DFT results

crystal & symmetry & system & theory & remark & result & measured \\
\hline
ordered Hg$_{0.5}$Zn$_{0.5}$S & P3m1, trigonal & - & PET-OMAD-S (machine-learned potential) & - & bulk elastic modulus 65 GPa & - \\
NiPt$_{3}$Ge$_{2}$Si$_{2}$ & Pm, monoclinic & - & PW91 & - & density of states within about 0.2 eV of the Fermi energy 0.270 states/eV per atom & - \\
MoTiN$_{2}$ & P$\bar{3}$m1, trigonal & at the lattice parameters of ZrMoN$_{2}$ & r2SCAN & - & mean nearest-neighbour (NN) spacing 2.230 Å; mean bond length between the Ti site and its 6 nearest neighbours 2.210 Å & - \\
BaAlSi & P-6m2 & - & PET-MAD-S 1.6 (machine-learned potential) & - & C$_{44}$ 36.56 GPa; isotropic Poisson ratio (VRH) 0.205; v$_{L}$ (polycrystal) 5.345 km s⁻¹; transverse acoustic velocity v$_{T}$ in polycrystalline form 3.254 km s⁻¹; θ$_{D}$ from the mean sound velocity 353.8 K & - \\
In$_{3}$ScO$_{6}$ & P$\bar{3}$m1, trigonal & - & MACE-MPA-0 (machine-learned potential) & - & V/N 13.7 Å^3/atom & - \\
α-SnS & Pnma & -0.5% uniaxial strain along [001] & rev-vdW-DF2 & doubtful & effective mass of electrons 0.19 m0 & unstrained SnS (Pnma): electron mass 0.45 m_e (density-of-states, approximate) \\
LuLaO$_{3}$ & P3m1, trigonal & under biaxial strain of +2% in the (0001) plane & r2SCAN & - & E$_{strain}$ 9.101 meV/atom; average in-plane normal stress (+ tensile, − compressive) 5.113 GPa & - \\
ZnSiO3 & C2/m & -1.5% uniaxial strain along [010] & PW91 & - & V/N 9.7 Å^3/atom & unstrained ZnSiO3 (C2/c): volume 11.05 Å³/atom (diffraction) \\
HfSeTe & P$\bar{6}$m2, hexagonal & - & PBE & - & density of states within about 0.2 eV of the Fermi energy 0.320 states/eV per atom & - \\
LuYO3 & P3m1 & - & BLYP & - & calculated energy band gap 4.37 eV & - \\
LaAs & P63/mmc & started as NiAs type & LAK & - & energy difference ΔE vs. the rock salt (B1) structure 188.3 meV/atom & - \\
Si$_{6}$Ge$_{3}$CSn$_{2}$ & Cm, monoclinic & - & PBE & - & V/N 21.5 Å^3/atom & - \\
SnRuBa$_{2}$O$_{6}$ & P4/mmm, tetragonal & -1% strain applied along the [100] axis & revTPSS & - & calculated energy band gap 0.00 eV & - \\
PbAl$_{2}$BaO$_{6}$ & P4/mmm, tetragonal & - & r2SCAN+rVV10 & - & calculated energy band gap 0.00 eV & - \\
ordered Al$_{1.5}$Ga$_{0.5}$S$_{3}$ & R3, rhombohedral & - & LDA & doubtful: it includes the strain energy of another functional's geometry & formation energy from the elements -1.07 eV per atom & - \\
PbCdTe2 & R-3m & +1.5% biaxial strain in the (0001) plane, other dimensions held & PBEsol & - & mean nearest-neighbour (NN) spacing 3.099 Å; minimum first-shell coordination distance d$_{min}$ of Cd 3.053 Å; longest Cd bond length in the first coordination shell 3.053 Å & - \\
ReNbS$_{2}$Se$_{2}$ & R3m, rhombohedral & - & PBE & - & density of states within about 0.2 eV of the Fermi energy 0.574 states/eV per atom & - \\
HfZrO4 & Pc & - & GW (G₀W₀@PBE) & - & calculated E$_{g}$ (direct) 5.853 eV & - \\
ordered Hf$_{0.75}$Zr$_{0.25}$Se$_{2}$ & C2/m, monoclinic & under biaxial strain of -1% in the (100) plane & HSE06 & - & calculated energy band gap 0.93 eV & - \\
ordered Ge$_{0.25}$Sn$_{0.75}$O & P4mm, tetragonal & - & rVV10 & - & formation energy from the elements -1.38 eV per atom & - \\
ordered AlIn$_{0.5}$Ga$_{0.5}$O$_{3}$ & P$\bar{6}$m2, hexagonal & - & r2SCAN & - & effective mass of electrons 0.31 m0 & - \\
In & Pm-3m & - & PBEsol & doubtful & mean Fermi speed 13.88 10⁵ m/s & - \\
matlockite-type CaFI & P4/nmm & - & PET-MAD-S 1.6 (machine-learned potential) & - & C$_{44}$ 13.53 GPa; isotropic Poisson ratio (VRH) 0.260; v$_{L}$ (polycrystal) 3.772 km s⁻¹; transverse acoustic velocity v$_{T}$ in polycrystalline form 2.147 km s⁻¹; θ$_{D}$ from the mean sound velocity 245.8 K & - \\
In2GaPAs2 & I-4m2 & - & PET-OMat-S+D3(BJ) (machine-learned potential) & - & formation energy from the elements -0.20 eV per atom & - \\